When FeCo2Pt [P-6m2] (on the lattice of FeCo2Ni) is calculated with GGA-PBEsol, the calculated band gap is 0.00 eV. When Zn3S2Se [Imm2] is calculated with PET-OMat-S (machine-learned potential), the bulk modulus is 64 GPa. We ran PET-OMat-S (machine-learned potential) on ordered Ga0.5Al0.5N [P3m1] (at a pressure of 0.5 GPa) and found that its lowest optical phonon at the zone centre (negative if imaginary) is 184.2 cm⁻¹. When a two-dimensional structure of TlI (thallium iodide) is calculated with GGA-PBE, the lattice constant a is 5.008 Å, the mean distance to the nearest neighbour is 3.339 Å, the height between the outermost atoms is 3.346 Å, the shortest distance from Tl to its first shell of neighbours is 3.339 Å and the longest distance from Tl to its first shell of neighbours is 3.541 Å. When Al6AsP4Sb [Cm] is calculated with GGA-PBEsol, the transverse speed of sound in a polycrystal is 3.690 km/s and the elastic Debye temperature is 435.9 K. When the rubidium potassium iron fluoride RbKFe2F8 [Pmmn] is calculated with PBE+U, the largest spin moment on one atom is 4.400 μB. When intermetallic MgAl3 [Cmmm] (+3% biaxial strain in (001), no Poisson relaxation) is calculated with GGA-PBEsol, the calculated band gap is 0.00 eV. When O6SW [P4mm] is calculated with LAK (remark: doubtful: it includes the strain energy of another functional's geometry), the energy of formation is -1.43 eV/atom. When a two-dimensional structure of YCl3 (yttrium chloride) (biaxially strained in plane by -0.75%) is calculated with PET-OMAD-S (machine-learned potential), the energy relative to the unstrained cell is 0.424 meV/atom and the mean in-plane stress, positive in tension is -0.175 N/m. When the niobium ruthenium iridium oxide NbRu2IrO8 [Imm2] (at a pressure of 10 GPa) is calculated with optB88-vdW, the calculated band gap is 0.00 eV. We ran PBE+D3(BJ) on the tin zinc sulfide SnZnS2 [Cm] (remark: without LO-TO splitting) and found that its top optical phonon is 305 cm-1. When CuCl (P63mc) is measured, the volume is 21.25 Å³/atom (diffraction). When wurtzite CuCl [P63mc] is calculated with GGA-PBEsol, the volume is 18.7 Å³/atom. We ran MACE-MPA-0 (machine-learned potential) on ordered Sn0.5Si0.5O2 [I-4] and found that its volume is 18.6 Å³/atom. We ran GGA-PBEsol on NaTl-type GaLi (remark: doubtful) and found that its density of states within about 0.2 eV of the Fermi level is 0.145 states/eV per atom. When TlBiSe2 (thallium bismuth selenide) [R-3m] (at a pressure of 1.5 GPa) is calculated with LAK, the mean electron mass is 0.17 m_e. When ordered GaP0.25As0.75 [Amm2] is calculated with GGA-PBE, the volume is 23.3 Å³/atom. When CsPt2Se3 [R-3m] is calculated with GGA-PBEsol, the hole mass (harmonic mean over directions) is 1.053 m_e. We ran GFN1-xTB (tight binding) on TiWS2Se2 [P-6m2] (remark: without LO-TO splitting) and found that its top optical phonon is 345 cm-1. We ran SCAN on Ca2CuO3 (dicalcium cuprate) [Immm] ([001], [100] shear strain component = +1.2%) and found that its density of states within about 0.2 eV of the Fermi level is 0.115 states/eV per atom. When Al2As4Ga3P [R3m] is calculated with GGA-PBE, the volume is 23.1 Å³/atom. When the hafnium iron selenide HfFeSe [F-43m] (ε = +2.4% along [111], all other strain components zero) is calculated with GGA-PBEsol, the density of states at the Fermi level is 0.128 states/eV per atom, the energy relative to the unstrained cell is 6.589 meV/atom and the uniaxial stress, positive in tension is 5.579 GPa. We ran GGA-PBEsol on ordered Mg0.75Hg0.25 [Pm-3m] (at the lattice parameters of Mg3In) and found that its density of states within about 0.2 eV of the Fermi level is 0.412 states/eV per atom, its shear modulus (Hill average) is 14.99 GPa, its Young's modulus (Hill average) is 39.21 GPa, its elastic constant C11 is 48.19 GPa, its elastic constant C12 is 26.97 GPa and its elastic constant C44 is 18.89 GPa. When ordered Sn0.5Ge0.5 [I212121] is calculated with GGA-PBEsol, the density of states within about 0.2 eV of the Fermi level is 0.061 states/eV per atom. When Ca3Y3Sn2 [Pmmm] is calculated with GGA-PBEsol, the density of states within about 0.2 eV of the Fermi level is 1.008 states/eV per atom.